Benchmark for minyulite (KAl2(PO4)2F·4H2O)

Density. Calculations give 2.53 g/cm³ with r²SCAN+rVV10 and 2.53 g/cm³ with HSE06+D3. Measurements give 2.44 g/cm³ (orthorhombic).

Volume. Calculations give 9.46 Å³/atom with r²SCAN+rVV10, 9.69 Å³/atom with the RPA on the volume (on r²SCAN's orbitals) and 9.43 Å³/atom with HSE06+D3. Measurements give 9.66 Å³/atom (diffraction).